DFT results

1. cubic Pd3Mg7 (Im-3m): PET-OMat-S (machine-learned potential) (remark: without LO-TO splitting) highest Γ-point phonon frequency 284 1/cm
2. rhombohedral Ca2LaAg2In7 (R-3m): SevenNet-0 (machine-learned potential) (remark: without LO-TO splitting) highest Γ-point phonon frequency 162 1/cm
3. wurtzite LiBr: DFT (PBEsol) (remark: without LO-TO splitting) highest Γ-point phonon frequency 335 1/cm; vs experiment: LiBr (Fm-3m): highest zone-centre phonon = 171 cm⁻¹ (film, 295 K, far-infrared transmission minimum)
4. trigonal Na2PtF6 (P-3m1): DFT (PBEsol) (remark: without LO-TO splitting) highest Γ-point phonon frequency 599 1/cm
5. trigonal Ca2CN2H2 (P-3m1): rev-vdW-DF2 (remark: without LO-TO splitting) highest Γ-point phonon frequency 2106 1/cm
6. monoclinic Sn3Ge5Pb6 (Cm): PET-MAD-S 1.6 (machine-learned potential) (remark: without LO-TO splitting) highest Γ-point phonon frequency 239 1/cm
7. hcp Mg (P63/mmc), +2% biaxial strain in the (0001) plane: DFT (r2SCAN) (remark: doubtful: the k-mesh, or the interpolation on it, may be too coarse; without LO-TO splitting) highest Γ-point phonon frequency 262 1/cm; vs experiment: unstrained Mg (hcp, P63/mmc): highest zone-centre phonon = 7.23 THz (290 K, Γ3+ mode, from force-constant fit to measured phonon data)
8. hexagonal Sc3Ir2Hg3 (P-62m): DFT (PBEsol) (remark: without LO-TO splitting) highest Γ-point phonon frequency 266 1/cm
9. V8W (I4/mmm): DFT (r2SCAN) (remark: without LO-TO splitting) highest Γ-point phonon frequency 263 1/cm
10. orthorhombic C6H3I3 (P212121), at 1.5 GPa: HSE06+D3 (remark: without LO-TO splitting) highest Γ-point phonon frequency 3217 1/cm
11. NiAgPd2In2 (P3m1): DFT (PBEsol) (remark: without LO-TO splitting) highest Γ-point phonon frequency 195 1/cm
12. hexagonal Ga2TeSe (P63mc), +1.6% biaxial strain in the (0001) plane: rev-vdW-DF2 (remark: without LO-TO splitting) highest Γ-point phonon frequency 277 1/cm
13. orthorhombic TaMnIrNi (Pmmm): DFT (r2SCAN) (remark: doubtful; without LO-TO splitting) highest Γ-point phonon frequency 270 1/cm
14. Zr2HgGa (P4/mmm): PET-OMat-S (machine-learned potential) (remark: without LO-TO splitting) highest Γ-point phonon frequency 207 1/cm
15. tetragonal NdBiTe (P4/nmm): PET-OMat-S (machine-learned potential) (remark: without LO-TO splitting) highest Γ-point phonon frequency 121 1/cm
16. Cr2TaHfC4 (P2/m): DFT (PBEsol) (remark: not the ground state; without LO-TO splitting) highest Γ-point phonon frequency 703 1/cm
17. rhombohedral Mg2Hg2SSe3 (R3m): PET-OMat-S (machine-learned potential) (remark: without LO-TO splitting) highest Γ-point phonon frequency 341 1/cm
18. rhombohedral In2AsPO6 (R3m): MACE-MPA-0+D3(BJ) (machine-learned potential) (remark: without LO-TO splitting) highest Γ-point phonon frequency 789 1/cm
19. monoclinic Ni2CuAl4 (C2/m): PET-OMat-S (machine-learned potential) (remark: without LO-TO splitting) highest Γ-point phonon frequency 366 1/cm
20. Ca2Zr3O8 (C2/m): rigid-ion Morse (force field) (remark: without LO-TO splitting) highest Γ-point phonon frequency 782 1/cm
21. hexagonal Ni2SnSb (P-6m2): DFT (PBEsol) (remark: without LO-TO splitting) highest Γ-point phonon frequency 272 1/cm
22. GaSb, -2.4% biaxial strain in the (001) plane, other dimensions held: DFT (PBEsol) (remark: without LO-TO splitting) highest Γ-point phonon frequency 236 1/cm; vs experiment: GaSb (F-43m): highest zone-centre phonon = 226 cm⁻¹ (by Raman scattering, on a bulk sample)
23. trigonal Cr6O (P-31m): DFT (PBEsol) (remark: without LO-TO splitting) highest Γ-point phonon frequency 585 1/cm
24. CaNiSb2 (P4/nmm): SevenNet-0 (machine-learned potential) (remark: without LO-TO splitting) highest Γ-point phonon frequency 177 1/cm